Computed values

Compound, Symmetry, Case, measured, Functional, Result
BaZr(BO3)2, R-3, -, -, r²SCANh, computed band gap 5.84 eV
FeCoAl5 intermetallic, Cm, -, -, DFT-r2SCAN, bulk modulus 121 GPa
potassium manganese fluoride (K2Mn3F12), C222, -, -, r²SCAN+U, density 3.12 g/cm³; energy above competing phases 74 meV/atom
chromium titanium selenide (Cr2TiSe4), C2/m, -, -, DFT-r2SCAN, formation energy -1.01 eV/atom
potassium beryllium fluoride (KBe2F5), C2, -, -, r²SCAN+rVV10, density 2.54 g/cm³; energy above competing phases -3 meV/atom; cohesive energy 5.10 eV/atom
nickel vanadium oxide (NiVO3), C2/m, -, -, DFT-r2SCAN, volume 9.9 Å³/atom
Rb2MnPdF6, Fm-3m, -, -, r²SCAN+U, computed band gap 1.44 eV
Sb2N2Se3F12, P1, -, -, r²SCAN+D4, formation energy -1.69 eV/atom
Ni5V2O10, C2/m, -, -, DFT-HSE06, computed band gap 1.86 eV
CsFe(SeO4)2, C2/m, -, -, r²SCAN+U, largest atomic moment 4.04 μB; magnetisation 0.00 T; lead of parallel spins over the best other order -7 meV per magnetic atom
cesium sodium vanadium oxide (Cs2NaVO4), P21/m, -, -, r²SCAN+rVV10, density 4.44 g/cm³; cohesive energy 4.81 eV/atom
quaternary Heusler VFeCoAl, F-43m, -, -, DFT-r2SCAN, net magnetic moment 0.00 μB/atom
cubic CsMnF3, Pm-3m, start: HSE06, -, G0W0 from HSE06, band gap by G0W0 from HSE06 8.29 eV; least direct gap within one spin by G0W0 from HSE06 8.32 eV; splitting of the conduction edge between the spins by G0W0 from HSE06 0.00 eV; splitting of the valence edge between the spins by G0W0 from HSE06 0.00 eV
lithium barium cadmium arsenide (Li2BaCdAs2), P3m1, -, -, DFT-r2SCAN, volume 22.9 Å³/atom
lead oxide (PbO), Pmn21, -, "PbO (P4/nmm): smallest direct gap = 2.84 eV (300 K, optical absorption); PbO (litharge (tetragonal), P4/nmm): density = 9.35 g/cm³", HSE06+D3, computed least direct gap 2.83 eV; density 10.22 g/cm³; energy above competing phases 44 meV/atom
PbLuO2F, Pnma, -, -, r²SCAN+rVV10, computed band gap 3.11 eV
rubidium zinc cobalt sulfide (Rb2ZnCo2S4), P42/nnm, -, -, DFT-r2SCAN, largest atomic moment 2.27 μB; magnetisation 0.00 T; lead of parallel spins over the best other order -102 meV per magnetic atom
rhombohedral LaAlO3, R-3c, -, "density = 6.532 g/cm³ (perovskite, from unit-cell volume)", DFT-r2SCAN, density 6.51 g/cm³; cohesive energy 6.83 eV/atom
MgP2N4, I-4, -, -, DFT-r2SCAN, computed least direct gap 5.36 eV
lead iodide (PbI2), C2/m, -, PbI2 (P-3m1): band gap = 2.55 eV, DFT-PBE, computed band gap 1.33 eV
lithium tin fluoride (LiSnF3), R3m, -, -, HSE06+D3, computed least direct gap 5.16 eV; density 4.65 g/cm³; energy above competing phases 28 meV/atom
sodium barium nitride (NaBaN), P4/nmm, -, -, DFT-r2SCAN, volume 19.1 Å³/atom
Ti2Be, P4/mmm, -, -, r²SCAN+rVV10, density 3.90 g/cm³; cohesive energy 4.38 eV/atom; states at Fermi level 0.349 per eV per atom
α-CrO2H, R-3m, -, -, DFT-r2SCAN, computed least direct gap 2.91 eV